MACE-MPA-0 (machine-learned potential) predicts that the (100) surface of HfTiO4 (Pmn21) (5.9 Å film) has a specific surface energy of 0.38 J/m2.
PBE+D3(BJ) gives an iodine atom occupying a sulfur lattice site (site 3 of 4) in ordered Hf$_{0.5}$Zr$_{0.5}$S$_2$ (P$\bar{3}$m1) (1 of 24 replaced) (remark: doubtful: the moment doesn't fit the electron count, so bands are partly filled on this k-mesh) a net spin magnetisation per cell of 0.580 Bohr magnetons and a maximum atom-resolved spin moment of 0.083 Bohr magnetons.
PET-OMat-S (machine-learned potential) gives a neutral vacant zinc site in ordered Mg$_{0.5}$Zn$_{0.5}$Se (P3m1) ((0001) biaxial strain ε = -0.8%, 36-atom cell, relative to the pure elements) a ΔE$_f$ of 3.27 eV.
HSE06+D3(BJ) predicts that a neutral vacant calcium site in CaF$_2$ (calcium fluoride) (Fm$\bar{3}$m) (24 atoms per supercell) has a computed widest band gap in the vicinity of the Fermi level of 8.363 eV, a computed E$_{LUMO}$ − E$_{HOMO}$ of 0.000 eV, a net spin magnetisation per cell of 2 Bohr magnetons and a maximum atom-resolved spin moment of 0.210 Bohr magnetons. When undoped CaF2 (Fm-3m) is measured, the band gap is 11.8 eV.
PBEsol predicts that CuAl$_2$ (copper dialuminide) (P$\bar{3}$m1) has a unit cell dimension a of 2.846 Å and a unit cell dimension c of 6.149 Å.
rev-vdW-DF2 predicts that a sheet of H2CoO2 (P-3m1) (2 layers) has a work function Φ of 2.25 eV.
r2SCAN predicts that a sheet of ZrSnS2Se2 (Pm) (1 layer) (remark: doubtful: it includes the strain energy of another functional's geometry) has a ΔH$_f$ of -1.01 eV/atom.
PBEsol gives Cu1 F8 Na4 Pd1 (P$\bar{1}$) a maximum atom-resolved spin moment of 0.695 Bohr magnetons.
PBE gives TiSiO$_4$ (titanium orthosilicate) (P2) a ΔH$_f$ of -2.84 eV/atom.
PBE predicts that a sheet of NbSSe (remark: doubtful) has a DOS within ~0.4 eV of E$_F$ of 0.688 states/eV per atom.
r2SCAN predicts that B4P2AsBi (Pmm2) has a unit cell dimension a of 3.395 Å, a unit cell dimension b of 6.808 Å, a unit cell dimension c of 4.854 Å, a density ρ of 5.759 g/cm³, a mean nearest-neighbor separation of 2.043 Å and an average distance from Bi to its 4 nearest neighbors of 2.283 Å.
SevenNet-0 (machine-learned potential) predicts that an ordered TiGe$_{0.5}$Si$_{1.5}$(100) slab (C2) (film thickness 4.2 Å) has a specific surface energy of 1.12 J/m2.
PBEsol predicts that KNaNb$_2$O$_6$ (KNN) (P4/mmm) has a computed band-gap energy of 1.58 eV.
PBEsol predicts that MgInAlO4 (R3m) has an ε$_s$ of 8.9.
r2SCAN gives As1 H5 O10 P2 (P$\bar{1}$) (remark: doubtful) a direction-averaged hole mass m$_h$ (harmonic mean) of 7.076 m_0.
MACE-MPA-0 (machine-learned potential) predicts that the (10-10) surface of K2Sb2HfS6 (P-3) (5.9 Å film) has a specific surface energy of 0.28 J/m2.
r2SCAN predicts that ZrSiC2 (P63mc) has an atomic volume of 13.3 A^3/atom.
HSE06@PBE gives a wurtzite gallium arsenide(10$\bar{1}$0) slab (film thickness 7.0 Å) a computed band-gap energy of 1.66 eV. When bulk GaAs (phase not stated) is measured, the band gap is 1.42 eV (crystalline material).
PBEsol gives an As1 Sb1 Si1 Zn1(11$\bar{2}$0) slab (R3m) (film thickness 6.1 Å) a specific surface energy of 0.61 J/m2.
PBE predicts that the (100) surface of Ga3Al2As5 (Imm2) (8.1 Å film) has a specific surface energy of 0.62 J/m2.
vdW-DF-cx gives B4 Co3 Fe1 Ni4 (Amm2) a DOS within ~0.4 eV of E$_F$ of 0.863 states/eV per atom, a spin polarization near the Fermi level of -26.32 % and a maximum atom-resolved spin moment of 2.233 Bohr magnetons.
PBEsol gives V substituting for Zr in ZrWC2 (R-3m) (1 in 7) a ΔE$_{sub}$ of 1.79 eV.
SevenNet-0 (machine-learned potential) predicts that Ga5AlSb6 (Pm) has a Hill shear modulus of 16.37 GPa, a polycrystalline Young's modulus (Hill) of 43.53 GPa and a highest Γ-point phonon frequency of the simulation cell of 289.8 1/cm.
HSE06@PBE predicts that the (11-20) surface of ferroelectric LiNbO3 (R3c) (5.2 Å film) has an ionization energy of 7.52 eV.